Crystal, Symmetry, Case, Method, Remark, Result, measured
litharge (PbO), -, -, HSE06@PBE, -, calculated Eg (direct) 3.237 eV, "smallest direct gap = 2.84 eV (300 K, optical absorption)"
ZnS, P63mc, +2% biaxial strain in the (0001) plane, GGA-PBEsol, -, cell length a 3.864 Å; cell length c 48.89 Å; D_calc 4.094 g/cm³; average nearest-neighbor distance ⟨dNN⟩ 2.327 Å; shortest S–X distance (X in the first shell) 2.325 Å; maximum first-shell S–neighbour separation r_max 2.349 Å, "unstrained ZnS (16-layer polytype, P63mc): a = 3.82, c = 50.08 Å (diffraction); unstrained ZnS (β, hexagonal 6mm, P63mc): density = 4.1 g/cm³ (single crystal)"
α-PbO2, -, (100) in-plane biaxial strain of +2%, GGA-PBEsol, -, cell length a 4.951 Å; b-axis length 6.047 Å; cell length c 5.590 Å; D_calc 9.492 g/cm³; average nearest-neighbor distance ⟨dNN⟩ 2.154 Å; shortest Pb–X distance (X in the first shell) 2.154 Å, "PbO2 (Pbcn): a = 4.947, b = 5.951, c = 5.497 Å (diffraction, on the paper's own axes); unstrained PbO2 (scrutinyite, Pbcn): density = 9.867 g/cm³ (X-ray density)"
lanthanum lutetium oxide (LaLuO3), No. 164, -, PBE0@PBE, doubtful, calculated Eg (direct) 6.271 eV, "LaLuO3 (perovskite, Pnma): optical gap = 5.6 eV"
lanthanum aluminum lutetium oxide (LaAlLu2O6), No. 38, -, CHGNet 0.3.0 (machine-learned potential), -, V/N 12.9 A^3/atom, -
MoSeTe, -, 2D slab, GGA-PBE, -, formation energy per atom -0.27 eV per atom, -
TiCSi2O8, No. 5, -, MACE-MPA-0 (machine-learned potential), without LO-TO splitting, maximum zone-center phonon frequency (no LO-TO splitting) 1087 cm^-1, -
InGa3N3As, No. 38, -, GFN1-xTB (tight binding), without LO-TO splitting, maximum zone-center phonon frequency (no LO-TO splitting) 449 cm^-1, -
InGaSbAs3, No. 156, -, HSE, -, calculated VBM–CBM gap 0.00 eV, -
AlNO4, No. 152, +4.5% [0001]/[1-100] shear strain, PBE0@PBE, -, calculated VBM–CBM gap 8.56 eV, -
GdFeO3, Pm-3m, at 20 GPa, GGA-PBEsol, -, magnetization M 1.87 Bohr magnetons per atom, "GdFeO3 (orthoferrite, Pnma) at ambient pressure: saturation moment per atom = 0.0098 μB (in a saturating field, weak ferromagnetic moment of canted antiferromagnet)"
CuGaSSe, No. 24, -, GGA-PBEsol, -, conduction-band effective mass 0.07 mₑ, -
titanium iridium oxide (TiIrO4), No. 65, uniaxial [001] strain of +0.5%, LDA (VWN), -, density of states within about 0.2 eV of the Fermi energy 0.368 states/eV per atom, -
cadmium zinc telluride (Cd2ZnTe3), No. 119, -, GGA-PBEsol, -, conduction-band effective mass 0.06 mₑ, -
silver copper sulfide (AgCuS2), No. 14, +1.5% biaxial (001) strain at constant perpendicular cell length, GGA-PBE, -, density of states within about 0.2 eV of the Fermi energy 0.402 states/eV per atom; E_strained − E_unstrained 3.042 meV per atom; mean in-plane stress σ∥ (positive = tensile) 1.705 GPa, -
intermetallic AuAg9In2, No. 123, (100) in-plane biaxial strain of -1.2%, GGA-PBEsol, -, calculated VBM–CBM gap 0.00 eV, -
tungsten molybdenum sulfide (WMoS4), -, 2D slab, GGA-PBE, -, calculated Eg (direct) 1.708 eV, -
iron chloride (FeCl2), No. 12, (001) in-plane biaxial strain of -1.5%, rev-vdW-DF2, not the ground state, cell length a 6.120 Å; b-axis length 3.393 Å; cell length c 6.173 Å; D_calc 3.479 g/cm³; average nearest-neighbor distance ⟨dNN⟩ 2.440 Å; shortest Cl–X distance (X in the first shell) 2.440 Å, "unstrained FeCl2 (lawrencite, R-3m): density = 3.16 g/cm³ (specific gravity)"
Ba2NdSbO6, No. 148, uniaxial [0001] strain of -1.2%, CHGNet 0.3.0 (machine-learned potential), -, "E_strained − E_unstrained 0.814 meV per atom; σ (uniaxial, tension positive) -1.352 GPa", -
TiO2, P3221, -, MACE-MPA-0+D3(BJ) (machine-learned potential), -, V/N 18.7 A^3/atom, TiO2 (P42/mnm): volume = 10.41 Å³/atom (diffraction)
Ga2SeS, -, "2D slab, under an in-plane biaxial strain of +2%", GGA-PBE, -, average nearest-neighbor distance ⟨dNN⟩ 2.454 Å; separation of the outermost nuclei along the surface normal 4.683 Å; shortest Se–X distance (X in the first shell) 2.496 Å; maximum first-shell Se–neighbour separation r_max 2.496 Å, -
2H-SiC, -, initially wurtzite, DFT-LDA, doubtful: it includes the strain energy of another functional's geometry, formation energy per atom -0.29 eV per atom, "SiC (3C, F-43m): formation enthalpy = -62.7 kJ/mol (298 K)"
Hg3S2Se, No. 156, -, GGA-PBEsol, -, min. optical phonon freq. at Γ (imag. as negative) 20.79 cm^-1, -
TaO2F, No. 123, "under uniaxial strain of +1.5% in the [110] direction, other dimensions fixed", GGA-PBEsol, -, calculated VBM–CBM gap 1.41 eV, "unstrained TaO2F (perovskite-type with empty A site, Pm-3m): band gap = 4.1 eV (powder, diffuse reflectance)"